Simulation summary

Formula & Space group & Method & Volume [Å³ per atom] & experiment \\
\hline
tetragonal CuMg$_2$AlTe$_4$ & I$\bar{4}$2m, tetragonal & r²SCAN+rVV10 & 30.1 & - \\
triclinic CaFeP$_2$O$_7$ & P$\bar{1}$, triclinic & r²SCAN+U & 11.6 & - \\
Mg3BN3 & P63/mmc & r2SCAN meta-GGA & 12.3 & volume = 12.46 Å³/atom (diffraction) \\
rhombohedral Y$_2$PS & R$\bar{3}$m, rhombohedral & r²SCAN+rVV10 & 21.9 & - \\
tetragonal RbSnTe$_2$ & I4/mcm, tetragonal & r2SCAN meta-GGA & 37.6 & - \\
Yb3AlO & Pm-3m & r2SCAN meta-GGA & 21.1 & - \\
trigonal BiSiTe$_3$ & P$\bar{3}$1m, trigonal & r²SCAN+rVV10 & 33.8 & - \\
trigonal Mg$_2$Al$_2$Se$_4$S & P3m1, trigonal & r²SCAN+rVV10 & 22.6 & - \\